Calculated properties

We ran PET-OMAD-S (machine-learned potential) on cadmium monoxide (space group Fm3̄m, no. 225) (under biaxial strain of +0.8% in the (001) plane) and found that its volume per atom is 13.1 A^3/atom. When unstrained CdO (Fm-3m) is measured, the volume is 12.94 Å³/atom (diffraction).
When CsRbHgTe (space group F-43m) is calculated with r2SCAN, the volume per atom is 43.0 A^3/atom.
We ran SevenNet-l3i5 (machine-learned potential) on FeRu₂Co₃Ga₆ (space group C2/m, no. 12) and found that its volume per atom is 12.9 A^3/atom.
When ordered Cd₀.₇₅Zn₀.₂₅O (space group P4̄3m, no. 215) is calculated with WC, the volume per atom is 15.1 A^3/atom.
When Mg2SSe (space group I-42d) is calculated with PET-OMAD-S (machine-learned potential), the volume per atom is 24.3 A^3/atom.
When Pt₂CuAl₂ (space group P3m1, no. 156) is calculated with HSE12s, the volume per atom is 15.7 A^3/atom.
When ordered SnS₁.₇₅Te₀.₂₅ (space group R3m, no. 160) is calculated with LDA, the volume per atom is 23.5 A^3/atom.
When InGa2AlAs4 (space group Pmm2) (-0.8% biaxial strain in the (001) plane) is calculated with r2SCAN, the volume per atom is 23.9 A^3/atom.
When PdAgO₂ (space group Pmmm, no. 47) (under biaxial strain of +2% in the (001) plane) is calculated with HSE06, the volume per atom is 13.9 A^3/atom.
We ran vdW-DF2 on GeSb₂SeTe₃ (space group R3m, no. 160) and found that its volume per atom is 35.0 A^3/atom.
When ZrV4W (space group F-43m) is calculated with r²SCAN+rVV10, the volume per atom is 15.1 A^3/atom.
We ran SevenNet-0+D3(BJ) (machine-learned potential) on Ba4BiSbO8 (space group Cmmm) and found that its volume per atom is 18.0 A^3/atom.
When Hg₄SSeTe₂ (space group P3m1, no. 156) is calculated with r2SCAN, the volume per atom is 31.6 A^3/atom.
We ran HSE06 on XA-type Fe₂CoSi (remark: doubtful) and found that its volume per atom is 11.2 A^3/atom.
We ran r²SCAN-L on D022 VAl3 (space group I4/mmm) (-0.5% biaxial strain in the (110) plane) and found that its volume per atom is 14.2 A^3/atom.
We ran rev-vdW-DF2 on CuZn₂WAs₄ (space group I4̄2m, no. 121) and found that its volume per atom is 22.9 A^3/atom.
When MgBeCd4Se2Te4 (space group C2) (+2% uniaxial strain along [010]) is calculated with PET-MAD-S 1.6 (machine-learned potential), the volume per atom is 30.4 A^3/atom.
When Ti3TaO (space group Pm-3m) is calculated with PBEsol, the volume per atom is 14.0 A^3/atom.
When Ni3Cu2 (space group R-3m) (at 8 GPa) is calculated with r2SCAN, the volume per atom is 10.4 A^3/atom.
When Zr₅Co (space group P4/mmm, no. 123) is calculated with r²SCAN+rVV10, the volume per atom is 20.5 A^3/atom.
We ran PET-OMat-S (machine-learned potential) on MgZnCuInS₄ (space group I4̄, no. 82) and found that its volume per atom is 21.6 A^3/atom.
When ordered Mg₀.₇₅Zn₀.₂₅Ge₂ (space group R3̄m, no. 166) is calculated with AM05, the volume per atom is 20.5 A^3/atom.
When Ti5Pd (space group Cmmm) (+2% uniaxial strain along [100]) is calculated with HSE06, the volume per atom is 16.5 A^3/atom.
We ran r2SCAN on TlBi (space group P4/mmm, no. 123) (remark: doubtful: it relaxed to a cell whose proportions differ from the given one's by over 8%) and found that its volume per atom is 31.8 A^3/atom.
When NiAs-type BaO (space group P63/mmc) (-1.2% uniaxial strain along [1-100]) is calculated with SCAN, the volume per atom is 20.3 A^3/atom.
We ran r2SCAN on Li₄CaBi₂ (space group R3̄m, no. 166) and found that its volume per atom is 23.1 A^3/atom.
We ran r2SCAN on Zr4V3CrGe4 (space group C2/m) (at 10 GPa) and found that its volume per atom is 15.8 A^3/atom.
When Nb₅Ag (space group P4/mmm, no. 123) is calculated with PBEsol, the volume per atom is 17.5 A^3/atom.
When Y₂Au₂Zn (space group Cmmm, no. 65) is calculated with PBEsol, the volume per atom is 21.8 A^3/atom.
We ran HSE06 on Sr2Mg3O5 (space group Immm) (-0.8% uniaxial strain along [001]) and found that its volume per atom is 12.8 A^3/atom.
We ran r²SCAN-L on Zr₂TiAu (space group P4/mmm, no. 123) and found that its volume per atom is 20.1 A^3/atom.
When AlB₂N₂P (space group P3m1, no. 156) is calculated with HSE06+D3(BJ), the volume per atom is 10.1 A^3/atom.